First-principles data

Within r²SCAN+rVV10, Sc3RuCoAl4 (P-6) is found to have a density of states within about 0.4 eV of the Fermi level of 0.535 states/eV per atom.

Within WC, PdSbF6 (#225) (remark: doubtful: this method may have relaxed the cell to another structure than the given one) is found to have a density of states within about 0.2 eV of the Fermi level of 0.478 states/eV per atom.

Mg2AgInSe4 (#121) was studied in HSE06 hybrid DFT, where its volume equals 27.2 Å³/atom.

Within r2SCAN meta-GGA, Sc2SeS(11-20) (#194) (5.5 Å film) is found to have a density of states within about 0.4 eV of the Fermi level of 0.520 states/eV per atom.

Within HSE06+D3(BJ), an atomically thin sheet of rhombohedral As (2 layers) is found to have a calculated band gap of 1.50 eV. As measured, bulk As (Cmce) has a band gap of 0.29 eV (quoted from a scanning tunnelling study).

Within AM05, a neutral calcium vacancy (V_Ca) in Sr2CaAg2 (#127) (30-atom cell, from the pure elements) (remark: doubtful: it includes the strain energy of another functional's geometry) is found to have a formation energy of 1.44 eV.

A neutral Al-on-In antisite in InAlN2 (P3m1) (36-atom cell, from the pure elements) was studied in PET-OMat-S (machine-learned potential), where its formation energy equals -3.24 eV.

Within DFT (PBEsol), a neutral tin antisite on the germanium site (Sn_Ge) in Sn2Ge3SiN8 (#160) (28-atom cell, from the pure elements) is found to have a formation energy of 0.85 eV.

Within SCAN+rVV10, the (101) surface of MoCu (P4/mmm) (8.7 Å film) (remark: doubtful: it includes the strain energy of another functional's geometry) is found to have a surface energy of 2.50 J/m2.

Within HSE12s, NiZn2Al6(10-10) (#189) (6.0 Å film) is found to have a work function of 4.50 eV.

Within PET-OMat-S (machine-learned potential), a neutral Te vacancy in SnGeSeTe (Pm) (32-atom cell, from the pure elements) is found to have a formation energy of 1.66 eV.

Within PBEsol+SOC, an atomically thin sheet of MnS6F2 (#12) (1 layer) (remark: not the ground state) is found to have an ionization energy of 4.84 eV.

A substitutional sulfur impurity at the phosphorus site (S_P) (site 1 of 2) in Y5HfP6 (#12) (1 in 18) was studied in DFT (PBEsol) (remark: doubtful: the average over energy may be far from the value at the Fermi level itself, and can even change the other way), where its density of states within about 0.4 eV of the Fermi level equals 0.209 states/eV per atom.

Within HSE06 hybrid DFT, a neutral O vacancy in Cs2TeO2F4 (C2/m) (36-atom cell) is found to have a calculated widest gap near the Fermi level of 4.958 eV and a calculated gap between filled and empty levels of 4.958 eV.

The (100) surface of Ti2Ni2CuAl5 (P4/mbm) (8.7 Å film) was studied in DFT (PBEsol), where its surface energy equals 2.10 J/m2.

Within MACE-MPA-0 (machine-learned potential), Fe4Pt (#87) is found to have a volume of 12.8 Å³/atom.

Within PET-OMat-S (machine-learned potential), a neutral indium vacancy (V_In) (site 1 of 2) in In2Ga2Al3N7 (#160) (42-atom cell, from the pure elements) is found to have a formation energy of 5.35 eV.

Within DFT (PBEsol), a (001) film of CsAgCl2 (about 11 Å thick, with Na for the outermost Ag) is found to have a mean distance to the nearest neighbour of 2.774 Å, a height between the outermost atoms of 9.486 Å and a distance from a replaced site to the nearest atom of the rest of the film of 2.605 Å.

Within r2SCAN meta-GGA, a neutral N interstitial in RuGa2Al6 (P31m) (27-atom cell) is found to have a density of states within about 0.4 eV of the Fermi level of 0.273 states/eV per atom.

Within r²SCAN+SOC, a neutral ruthenium vacancy (V_Ru) in BaRuRhP2 (#119) (25-atom cell) is found to have a density of states within about 0.4 eV of the Fermi level of 0.398 states/eV per atom.

Within DFT-LDA, Sc2SSe2 (#71) (remark: doubtful: it includes the strain energy of another functional's geometry) is found to have a formation energy of -1.82 eV/atom.

Within rev-vdW-DF2+U, a neutral O interstitial in Y3Zn2Ga (P4/mmm) (24-atom cell) is found to have a density of states within about 0.4 eV of the Fermi level of 0.726 states/eV per atom.

BaSrPt(11-20) (#156) (4.4 Å film) was studied in DFT (PBEsol) (remark: doubtful: this method may have relaxed the cell to another structure than the given one), where its calculated band gap equals 0.00 eV.

Cs2TeCl4I2 (#139) was studied in PET-OMat-S (machine-learned potential), where its formation energy equals -1.32 eV/atom.